Task: estimate the CHGNet 0.3.0 (machine-learned potential) result for AlAs3Ga2 (Imm2, #44) (biaxial ε_∥ = +1.6%, (001) plane).
Answer: atomic volume 23.7 Å^3/atom

Q: What does PW91 give for ordered Hf0.5Ti0.5N (C2/m, #12)?
A: The average DOS within approximately ±0.2 eV of the Fermi level is 0.403 states/eV per atom.

Q: What does DFT-PBE give for PbSi6C7 (I-4m2)?
A: The ΔE_f is 0.06 eV atom⁻¹.

Q: What does DFT (LDA) give for HfSiO4 (Cmmm) (remark: without LO-TO splitting)?
A: The top zone-centre optical mode is 871 cm⁻¹.
Measurements on HfSiO4 (I41/amd) find a highest zone-centre phonon of 1018 cm⁻¹ (Raman spectroscopy).

Task: estimate the DFT (LDA) result for Bi4Ti3O12 (bismuth titanate) (C2/m, #12) (biaxial ε_∥ = -0.8%, (001) plane).
Answer: electron effective mass 0.41 m0

Task: estimate the LAK result for ordered Hf0.5Ti0.5NbN2 (P2/m, #10) (under uniaxial strain of -1% in the [001] direction).
Answer: atomic volume 10.9 Å^3/atom

Q: What does DFT-PBE give for a 2D form of MgO2Sn (in-plane strain: +2%, biaxial)?
A: The IP is 5.01 eV.

Task: estimate the DFT-PBEsol result for InN6Sc5 (C2/m, #12) (remark: doubtful).
Answer: electron effective mass 0.43 m0

Task: estimate the PBE+D3 result for zincblende boron phosphide (under uniaxial strain of -0.5% in the [111] direction).
Answer: energy relative to the unstrained structure 0.364 meV atom⁻¹ and applied uniaxial stress (σ > 0 for tension) -1.989 GPa

Task: estimate the MACE-MPA-0 (machine-learned potential) result for Al2CoMo (P4/mmm, #123).
Answer: modulus of rigidity (Hill average) 67.76 GPa, aggregate Young's modulus Y (VRH) 179.7 GPa, C11 254.6 GPa, C12 133.8 GPa, C13 143.5 GPa and C33 202.6 GPa

Task: estimate the rev-vdW-DF2 result for Bi2CoTe4 (R-3m, #166).
Answer: ΔE_f -0.06 eV atom⁻¹

Q: What does DFT-PBEsol give for ordered AlAs0.75Sb0.25 (Cm, #8) (biaxial ε_∥ = +3%, (010) plane)?
A: The atomic volume is 25.5 Å^3/atom.

Task: estimate the GFN1-xTB (tight binding) result for ordered Mo0.75W0.25S2 (P-6m2, #187) (remark: doubtful: it relaxed to a cell whose proportions differ from the given one's by over 8%).
Answer: atomic volume 17.6 Å^3/atom

Task: estimate the DFT (r2SCAN) result for CdSiO3 (cadmium metasilicate) (Cm, #8) (remark: doubtful: the gap is so narrow that the bands may be inverted).
Answer: electron effective mass 0.30 m0

Task: estimate the DFT-PBEsol result for Al3N4Y (P3m1, #156).
Answer: ΔE_f -1.37 eV atom⁻¹

Q: What does DFT (r2SCAN) give for Ba2ISb (P4/mmm, #123) (biaxial ε_∥ = +2.4%, (001) plane) (remark: doubtful)?
A: The average DOS within approximately ±0.2 eV of the Fermi level is 0.075 states/eV per atom.